{"compound": "Nb2Co3Al3", "space_group": "P4mm", "system": "+2.25% uniaxial strain along [110]", "method": "r2SCAN", "lattice constant a [Å]": 3.853, "lattice constant c [Å]": 7.427, "calculated density [g cm⁻³]": 6.681, "average nearest-neighbor distance ⟨dNN⟩ [Å]": 2.560, "smallest first-neighbour distance of cobalt [Å]": 2.466, "⟨ε⊥⟩ [%]": -0.550}
{"compound": "MgCdZn₂O₄", "space_group": "R3m", "system": "+1% strain applied along the [0001] axis", "method": "MACE-MPA-0 (machine-learned potential)", "energy difference ΔE with respect to the unstrained lattice [meV per atom]": 0.668, "applied uniaxial stress (σ > 0 for tension) [GPa]": 1.598}
{"compound": "Zr₂NbNi₄Si₄", "space_group": "Imm2", "method": "MACE-MPA-0 (machine-learned potential)", "remark": "without LO-TO splitting", "highest Γ-point phonon frequency [cm^-1]": 377}
{"compound": "Ca₃Al₃Ge₂NbO₁₄", "space_group": "P321", "method": "r2SCAN", "calculated density [g cm⁻³]": 3.914, "average nearest-neighbor distance ⟨dNN⟩ [Å]": 1.850, "lattice constant a [Å]": 8.088, "lattice constant c [Å]": 4.968, "average Ge-site bond length (4 nearest neighbors) [Å]": 1.755}
{"compound": "NbMoTe₄", "space_group": "Amm2", "system": "-0.8% strain applied along the [100] axis", "method": "r2SCAN+rVV10", "largest Nb–ligand distance in the first coordination shell [Å]": 2.800, "⟨ε⊥⟩ [%]": 0.276}
{"compound": "BaSrRhH₅", "space_group": "Imm2", "system": "uniaxial ε_[100] = +2.4%, ε⊥ = 0", "method": "PBEsol", "effective mass of electrons [m0]": 0.69}
{"compound": "CaPdAu", "space_group": "Imma", "system": "at the lattice parameters of CaPdCu", "method": "HISS", "near-Fermi-level density of states (DOS, window half-width ≈ 0.2 eV) [states/eV per atom]": 0.211}
{"compound": "germanium(IV) selenide", "space_group": "P4₁2₁2", "measured": "GeSe2 (P21/c): formation enthalpy -102 kJ/mol (by combustion calorimetry in fluorine)", "method": "PET-MAD-S 1.6 (machine-learned potential)", "remark": "doubtful: it includes the strain energy of another functional's geometry", "formation energy per atom [eV/atom]": -0.25}
{"compound": "Co₃PtNi₄", "space_group": "P4/mmm", "method": "r2SCAN", "calculated density [g cm⁻³]": 11.09, "average nearest-neighbor distance ⟨dNN⟩ [Å]": 2.476, "lattice constant a [Å]": 2.530, "lattice constant c [Å]": 14.20, "average Pt-site bond length (12 nearest neighbors) [Å]": 2.613}
{"compound": "Ge₂N₂O", "space_group": "Imm2", "system": "(100) in-plane biaxial strain of +1%", "method": "LDA", "effective mass of electrons [m0]": 0.36}
{"compound": "Au₈Zn₂Tl", "space_group": "C2/m", "method": "LDA", "near-Fermi-level density of states (DOS, window half-width ≈ 0.4 eV) [states/eV per atom]": 0.276}
{"compound": "Pt₂Co₇Ni", "space_group": "P3m1", "system": "P = 20 GPa", "method": "PBEsol", "near-Fermi-level density of states (DOS, window half-width ≈ 0.2 eV) [states/eV per atom]": 0.775, "spin polarization around the Fermi energy [%]": -55.48, "largest on-site spin moment [μ_B]": 1.700}